Calculated properties

Calculations on Ru2O5 (space group C2/c) (double counting: following, bands: pbesol, kelvin: 600) with PBEsol+DMFT at 600 K yield a minimum of the magnetic-ion character at the VBM and at the CBM (DMFT, 0 if gapless or if the gap is set by a wide band) of 0.00 %. With DFT-r2SCAN, we obtain for Al2Ge3N4 (space group P1) a ΔHf of -0.71 eV/atom. Experiment gives Y2O3 (Ia-3) a bulk modulus of 148.9 GPa (polycrystal, 99.7% dense, ultrasonic). Calculations on Y2O3 (yttria) (space group R-3c, No. 167) with DFT-r2SCAN yield an incompressibility of 148 GPa. With DFT-r2SCAN, we obtain for Na4SrLa3Ta2V6O24 (space group R32) a calculated Eg of 0.00 eV. With DFT-r2SCAN, we obtain for calcium nickel hydride (Ca2NiH6) (space group I4/mmm, No. 139) an incompressibility of 68 GPa. With r2SCAN+rVV10, we obtain for calcium gold antimonide (CaAuSb) (space group F-43m, No. 216) (anion: Sb) a ΔE_hydrolysis (to SbH3) of -0.49 eV per H₂O. Calculations on Zn4CoMnGe3Te9 (space group Cm, No. 8) with DFT-r2SCAN yield a mean atomic volume of 28.6 Å³ per atom. Calculations on yttrium hafnium silicide (Y2HfSi) (space group Pbcm, No. 57) with DFT-r2SCAN (remark: the magnetic order is undecided) yield a magnetic moment of 0.15 Bohr magnetons per atom. With DFT-r2SCAN, we obtain for AuGaSiO5 (space group P2/m, No. 10) a calculated Eg of 2.60 eV. With DFT-r2SCAN, we obtain for a (2-1-12)-oriented surface of Co-Ni-Pd compound Co15Ni2Pd (space group P-31m, No. 162) a surface energy γ of 2.18 J/m2. Calculations on ordered Hf0.5Zr1.5Re3Zn (space group P3m1, No. 156) with DFT-r2SCAN yield an incompressibility of 225 GPa. With r2SCAN+rVV10, we obtain for thallium mercury cadmium telluride (Tl2HgCd3Te5) (space group Pm, No. 6) a ΔHf of -0.38 eV/atom. Calculations on a (130)-oriented surface of calcium nickel silicide (CaNi4Si4) (space group I4/m, No. 87) (nonmagnetic calculation) with DFT-r2SCAN yield a surface energy γ of 1.27 J/m2. With DFT-HSE06, we obtain for Li2CuAsS4 (space group I-4) a calculated smallest valence-to-conduction band separation at the same k-point of 2.52 eV. With DFT-r2SCAN, we obtain for the (110) surface of Zn3RuO4 (space group I4/mmm) a WF of 4.54 eV. Calculations on the (103) surface of Co2ZnSi (space group P4/mmm) with DFT-r2SCAN yield a surface energy γ of 2.02 J/m2. Calculations on a (210)-oriented surface of bismuth hafnium chloride (BiHfCl7) (space group Pmc21, No. 26) with r2SCAN+rVV10 yield a surface energy γ of 0.12 J/m2. With r2SCAN+rVV10, we obtain for Cs3AgAu2As2 (space group C2/m) a magnetic moment of 0.00 Bohr magnetons per atom. With r2SCAN+U, we obtain for indium titanium oxide (InTiO3) (space group P21/c, No. 14) a calculated Eg of 1.95 eV. With DFT-r2SCAN, we obtain for Ag2ZnSiO4 (space group Pc, No. 7) (nonmagnetic calculation) a calculated Eg of 1.05 eV. With r2SCAN+rVV10, we obtain for TiSiOF6 (space group R3m, No. 160) a calculated Eg of 5.66 eV. With DFT-r2SCAN, we obtain for iron cobalt boride (Fe2Co2B) (space group Amm2, No. 38) a ΔHf of -0.17 eV/atom. Calculations on AuGa3O6 (space group P21/m) with DFT-r2SCAN yield a ΔHf of -1.48 eV/atom. Calculations on the Fe-Co-Zn compound FeCo2Zn (space group Fm-3m, No. 225) with DFT-r2SCAN yield a magnetic moment of 1.39 Bohr magnetons per atom. With r2SCAN+rVV10, we obtain for Ag5BiSeS3 (space group Cmc21, No. 36) a ΔHf of -0.18 eV/atom. Calculations on potassium thallium bismuth fluoride (KTlBiF6) (space group Pmmm, No. 47) with HSEsol yield a ΔHf of -2.36 eV/atom. Calculations on Ag2AlBO4 (space group Pc) with DFT-r2SCAN yield a D_calc of 6.02 g/cc, an energy above the convex hull of competing phases of 76 meV/atom and a cohesion energy of 5.22 eV/atom. With r2SCAN+U, we obtain for copper magnesium iron oxide (CuMgFeO3) (space group P21/m, No. 11) a calculated smallest valence-to-conduction band separation at the same k-point of 1.22 eV. With DFT-r2SCAN, we obtain for CaRuSiO5 (space group C2/c, No. 15) an altermagnetic (AM) stabilisation energy ΔE = min(E_non-AM) − min(EAM) of -3.5 meV per magnetic atom. With diffusion Monte Carlo on cohesion (with LDA's fixed nodes), we obtain for BNO4 (space group P21/c, No. 14) an E_coh (DMC) of 4.62 eV/atom. Calculations on zirconium tin selenide (ZrSn2Se6) (space group P-31m, No. 162) with r2SCAN+rVV10 yield a ΔHf of -0.74 eV/atom. With DFT-r2SCAN, we obtain for a (02-21)-oriented surface of cesium barium iodide (Cs2BaI4) (space group R-3, No. 148) a surface energy γ of 0.13 J/m2.